We ran GGA-PBEsol on Y2O3 (space group R-3c) and found that its volume is 14.3 Å³ per atom. In experiments on Y2O3 (Ia-3), the volume is 15.07 Å³/atom (298 K, diffraction). We ran GGA-PBE on NiZnInBi (space group P3m1) and found that its density of states within about 0.2 eV of the Fermi level is 0.392 states/eV per atom and its mean Fermi velocity is 8.134 10⁵ m/s. We ran GGA-PBEsol on epsilon-FeSi (space group P213) and found that its volume is 10.8 Å³ per atom. When Ge$_{2}$Si (space group C2/m) (at 4 GPa) is calculated with Tersoff (force field), the volume is 20.8 Å³ per atom. We ran vdW-DF-C09 on BaMnAsBi (space group I4/mmm) (remark: doubtful: it includes the strain energy of another functional's geometry) and found that its formation energy is -0.61 eV per atom. We ran GGA-PBEsol on MgS (space group P63mc) (at 3 GPa) and found that its calculated band gap is 3.55 eV. We ran GGA-PBE on rock-salt cadmium(II) telluride and found that its density of states within about 0.2 eV of the Fermi level is 0.440 states/eV per atom, its mean Fermi velocity is 5.396 10⁵ m/s, its shear modulus (Hill average) is 18.91 GPa, its Young's modulus (Hill average) is 50.12 GPa, its elastic constant C11 is 83.28 GPa and its elastic constant C12 is 29.97 GPa. Measurements on CdTe (F-43m) find a shear modulus of 14.2 GPa and a Young's modulus of 37.3 GPa. When BaMnF$_{4}$ (barium manganese tetrafluoride) (space group Cmc2$_{1}$) is calculated with GGA-PBE, the largest spin moment on one atom is 4.566 μB. Experiment gives it an ordered moment of 4.8 μB (for Mn, neutron diffraction). When SnWO$_{5}$ (space group C2) is calculated with mBJ, the electron effective mass is 1.69 electron masses. We ran GGA-PBEsol on MnFePb4 (space group I422) and found that its density is 11.93 g/cm³, its mean distance to the nearest neighbour is 2.862 Å, its lattice constant a is 6.909 Å, its lattice constant c is 5.480 Å and its mean distance from the Pb site to its 15 nearest neighbours is 3.344 Å. We ran RPBE on ZrTa3Si4 (space group Pm) and found that its density of states within about 0.2 eV of the Fermi level is 0.532 states/eV per atom. When InGaN2 (space group R-3m) is calculated with rev-vdW-DF2, the volume is 11.4 Å³ per atom. We ran rev-vdW-DF2 on CdCl2-type NiCl2 (space group R-3m) and found that its formation energy is -0.76 eV per atom. When NiCl2 (R-3m) is measured, the formation enthalpy is -305.33 kJ/mol (298.15 K). When Hf$_{3}$ZrO$_{8}$ (space group Amm2) is calculated with GGA-PBEsol, the volume is 10.9 Å³ per atom. We ran GGA-PBE on W$_{3}$SeO$_{12}$ (space group Pmm2) (remark: doubtful: it includes the strain energy of another functional's geometry) and found that its formation energy is -1.56 eV per atom. When NaCl-type tin antimonide is calculated with PET-OMat-S (machine-learned potential), the longitudinal speed of sound in a polycrystal is 3.478 km/s, the transverse speed of sound in a polycrystal is 1.933 km/s and the elastic Debye temperature is 207.4 K. In experiments on SnSb (rhombohedral, incommensurately modulated superlattice, R-3m), the Debye temperature is 208 K (calorimetric, specific heat). When rock-salt indium(III) nitride (space group Fm$\bar{3}$m) (-0.8% uniaxial strain along [001]) is calculated with MACE-MPA-0 (machine-learned potential), the energy relative to the unstrained cell is 0.542 meV/atom and the uniaxial stress, positive in tension is -1.689 GPa. We ran PBE+D3(BJ) on MgAgZn$_{2}$ (space group Fm$\bar{3}$m) (at 4 GPa) and found that its volume is 15.4 Å³ per atom. When corundum-type indium sulphide is calculated with HSE06@PBE, the calculated band gap is 1.46 eV. Experimentally, In2S3 (β, I41/amd) has a band gap of 2.1 eV (indirect). When SnGe$_{3}$Si$_{2}$N$_{8}$ (space group Pm) (+1% biaxial strain in the (010) plane) is calculated with MACE-MPA-0+D3(BJ) (machine-learned potential), the volume is 12.5 Å³ per atom. When Ga$_{2}$AlP$_{2}$As (space group P3m1) is calculated with GFN1-xTB (tight binding), the elastic constant C44 is 31.04 GPa. When 1T-TiTe2 (space group P-3m1) (-0.8% biaxial strain in the (0001) plane) is calculated with r²SCAN+D3(BJ), the lattice constant a is 3.749 Å, the lattice constant c is 6.588 Å, the density is 6.277 g/cm³, the mean distance to the nearest neighbour is 2.757 Å, the shortest distance from Ti to its first shell of neighbours is 2.757 Å and the longest distance from Ti to its first shell of neighbours is 2.757 Å. Measurements on unstrained TiTe2 (P-3m1) find a density of 6.28 g/cm³. Measurements on unstrained TiTe2 (hexagonal, P-3m1) find a = 3.77, c = 6.49 Å. We ran PBEsol+U on H$_{2}$PbFe$_{2}$As$_{2}$O$_{10}$ (space group C2/m) (spins ferromagnetic) and found that its magnetic moment is 0.59 μB per atom. When CsLaBi (space group I4/mmm) is calculated with GGA-PBE, the density of states within about 0.2 eV of the Fermi level is 0.635 states/eV per atom.